DFT results

| Formula | Space group | System | Method | Remark | Result | measured |
|---|---|---|---|---|---|---|
| KGdAg4 | #216 | - | r2SCAN | - | ρ_calc 7.70 g cm⁻³; signed distance to the hull of all other phases (positive above) 181 meV atom⁻¹; cohesive energy per atom 2.68 eV per atom; Fermi-level density of states 0.65 per eV per atom | - |
| gadolinium orthoaluminate perovskite | - | - | r2SCAN+rVV10 | - | incompressibility 208 GPa | bulk modulus 203 GPa |
| (As4S4)2(SCl2) | #1 | - | r2SCAN+D4 | - | ΔE_f -0.15 eV per atom | - |
| ScRu2Si | Fm-3m | - | r2SCAN | - | incompressibility 212 GPa | - |
| CaPt(CN)2 | #63 | - | r2SCAN | - | ρ_calc 4.65 g cm⁻³; signed distance to the hull of all other phases (positive above) 223 meV atom⁻¹; cohesive energy per atom 5.89 eV per atom; Fermi-level density of states 0.06 per eV per atom | - |
| Sc4CoC2O | #51 | - | r2SCAN | - | ρ_calc 4.13 g cm⁻³; cohesive energy per atom 6.06 eV per atom; Fermi-level density of states 0.23 per eV per atom | - |
| silver hexachlororhenate(IV) (Ag2ReCl6) | #225 | - | r2SCAN | - | calculated bandgap energy 1.04 eV | - |
| LiNdO2 | #115 | - | r2SCAN | - | atomic volume 12.9 Å³/atom | - |
| Nd5As2Te | #140 | - | PBE | 4f moments left out | maximum magnetic moment on an individual atom 0.02 μB; saturation magnetization 0.02 T; abs(P(E_F)) 7 % | - |
| KNi2BeAs | I4/mmm | - | r2SCAN+rVV10 | - | atomic volume 18.7 Å³/atom | - |
| BaCrF6 | #12 | - | r2SCAN+U | - | maximum magnetic moment on an individual atom 1.62 μB; saturation magnetization 0.21 T; energy advantage of parallel spin alignment over the best alternative arrangement 1 meV per magnetic atom | - |
| Li4NbO2F3 | #194 | - | r2SCAN+rVV10 | - | atomic volume 8.6 Å³/atom | - |
| Lu3NiO6 | #36 | - | r2SCAN+U | - | total magnetic moment per atom 0.30 μ_B/atom | - |
| WNi3P2 | #11 | - | r2SCAN | - | ΔE_f -0.42 eV per atom | - |
| CuBe2AlSe4 | #82 | - | r2SCANh | - | total magnetic moment per atom 0.00 μ_B/atom | - |
| Sr2CoFeO6 | I4/mmm | - | r2SCAN | - | ρ_calc 5.80 g cm⁻³; signed distance to the hull of all other phases (positive above) 39 meV atom⁻¹; cohesive energy per atom 5.12 eV per atom; Fermi-level density of states 0.34 per eV per atom | - |
| cerium tetraboride (CeB4) | #127 | no spin | r2SCAN | - | atomic volume 10.5 Å³/atom | CeB4 (P4/mbm): volume 10.62 Å³/atom (diffraction) |
| ZrMoI2Br4 | #12 | - | r2SCAN+U | - | ρ_calc 4.43 g cm⁻³; signed distance to the hull of all other phases (positive above) 64 meV atom⁻¹ | - |
| MgH2SO4F2 | P21/m | - | r2SCAN+rVV10 | - | ρ_calc 2.35 g cm⁻³; signed distance to the hull of all other phases (positive above) 43 meV atom⁻¹; cohesive energy per atom 4.26 eV per atom | - |
| CeBe2C2 | #70 | - | PBE | - | atomic volume 10.2 Å³/atom | - |
| wolframite-type manganese(II) molybdate | - | - | r2SCAN+U | - | volumetric swelling on lithium uptake 11.5 %; average open-circuit voltage (OCV) for Li insertion 1.97 V; average binding energy E_b of Li in the voids of the host lattice 1.97 eV per atom; E_hull of the Li-filled phase (that phase excluded from the hull) 69 meV atom⁻¹; V_avg for Li intercalation 1.97 V | - |
| eringaite (calcium scandium silicate) | - | - | r2SCAN | - | ΔE_f -3.46 eV per atom | - |
| LiEuP | P63/mmc | - | r2SCAN+rVV10 | - | total magnetic moment per atom 2.33 μ_B/atom | - |
| LiCa2AlSn2 | Pmc21 | - | PBE | - | atomic volume 25.1 Å³/atom | - |